According to HSE06, monoclinic NaBi5S8 (C2/m) has a calculated minimum vertical gap between the valence and conduction bands of 1.46 eV and a calculated SOC-corrected band gap of 0.74 eV. According to HSE06, monoclinic Sr3As10P4 (P2_1/c) has a calculated minimum vertical gap between the valence and conduction bands of 1.96 eV. At the HSE06 level, Ba2P2Se6 (P21/c) shows a calculated minimum vertical gap between the valence and conduction bands of 3.22 eV. At the HSE06 level, orthorhombic Fr2SnBi2 (Ibam) shows a calculated minimum vertical gap between the valence and conduction bands of 0.92 eV. At the HSE06 level, monoclinic CsSbN2 (C2/c) shows a calculated minimum vertical gap between the valence and conduction bands of 2.58 eV. In the lab, CuGaS2 (I-42d) shows a band gap of 2.5 eV (10 K, free-exciton photoluminescence). At the r²SCAN level, chalcopyrite CuGaS2 shows a calculated minimum vertical gap between the valence and conduction bands of 1.23 eV. According to HSE06, orthorhombic LiCaSb (Pnma) has a calculated minimum vertical gap between the valence and conduction bands of 1.16 eV. Experiment gives CaTiO3 (Pnma) a smallest direct gap of 3.5 eV (orthorhombic perovskite, Gamma-Gamma, approximate) and a density of 4.1 g/cm³ (orthorhombic). According to HSE06, orthorhombic CaTiO3 (Pnma) has a calculated minimum vertical gap between the valence and conduction bands of 3.95 eV and a crystal density of 4.08 g cm⁻³. According to PBE, In6Te2Se7 (P31m) has a calculated minimum vertical gap between the valence and conduction bands of 0.13 eV. According to r²SCAN, TlInO2 (R-3m) has a calculated minimum vertical gap between the valence and conduction bands of 1.41 eV. At the HSE06 level, GeOsS (Pmn21) shows a calculated minimum vertical gap between the valence and conduction bands of 1.49 eV. At the HSE06 level, trigonal Mo2CF2 (P-3m1) shows a calculated minimum vertical gap between the valence and conduction bands of 0.91 eV. According to HSE06, orthorhombic Si2SBr2 (Cmcm) has a calculated minimum vertical gap between the valence and conduction bands of 1.58 eV. At the HSE06 level, tetragonal CuZnPS4 (I-4) shows a calculated minimum vertical gap between the valence and conduction bands of 2.74 eV and a crystal density of 3.53 g cm⁻³. At the HSE06 level, NdTaO4 (P2/c) (remark: 4f levels left out) shows a calculated minimum vertical gap between the valence and conduction bands of 5.96 eV. At the HSE06 level, Sn3O4 (C2/m) shows a calculated minimum vertical gap between the valence and conduction bands of 2.58 eV. At the HSE06 level, hexagonal RbSnSb (P6_3mc) shows a calculated minimum vertical gap between the valence and conduction bands of 0.69 eV. At the HSE06 level, Tl2IBr (Amm2) shows a calculated minimum vertical gap between the valence and conduction bands of 2.54 eV. At the HSE06 level, orthorhombic LiLa4CuO8 (Cmmm) shows a calculated minimum vertical gap between the valence and conduction bands of 2.81 eV, a crystal density of 6.91 g cm⁻³ and an energy relative to competing phases of 14 meV atom⁻¹. At the HSE06 level, tetragonal CsAgO (I4/mmm) shows a calculated minimum vertical gap between the valence and conduction bands of 2.75 eV. According to HSE06, PbAl2S4 (I422) has a calculated minimum vertical gap between the valence and conduction bands of 3.23 eV. At the HSE06 level, tetragonal KLiTe (P4/nmm) shows a calculated minimum vertical gap between the valence and conduction bands of 3.36 eV. At the HSE06 level, LiAgGe2Cl6 (R3) shows a calculated minimum vertical gap between the valence and conduction bands of 4.80 eV. At the HSE06 level, rhombohedral Na3AuTe2 (R-3c) shows a calculated minimum vertical gap between the valence and conduction bands of 3.10 eV. At the HSE06 level, Cu3VSe4 (P-43m) shows a calculated minimum vertical gap between the valence and conduction bands of 2.01 eV. In the lab, SnSe2 (P-3m1) shows a smallest direct gap of 1.62 eV (CdI2 type (C6), direct transition, optical absorption) and a density of 6.01 g/cm³ (trigonal). At the HSE06+D3 level, CdI2-type SnSe2 shows a calculated minimum vertical gap between the valence and conduction bands of 1.84 eV, a crystal density of 6.21 g cm⁻³ and an energy relative to competing phases of -64 meV atom⁻¹. According to LAK, orthorhombic BaCaSi (Pnma) has a calculated minimum vertical gap between the valence and conduction bands of 0.60 eV. At the HSE06 level, monoclinic MgP4 (P2_1/c) shows a calculated minimum vertical gap between the valence and conduction bands of 1.33 eV. According to HSE06, orthorhombic NaIn(CO3)2 (Pbcn) has a calculated minimum vertical gap between the valence and conduction bands of 5.62 eV and a crystal density of 3.60 g cm⁻³. According to HSE06, rhombohedral MgGe3Te4 (R3m) has a calculated minimum vertical gap between the valence and conduction bands of 0.84 eV. At the HSE06 level, Sb2I3Cl3 (R3) shows a calculated minimum vertical gap between the valence and conduction bands of 3.35 eV. According to r²SCAN, monoclinic KBeAs (C2/m) has a calculated minimum vertical gap between the valence and conduction bands of 2.03 eV.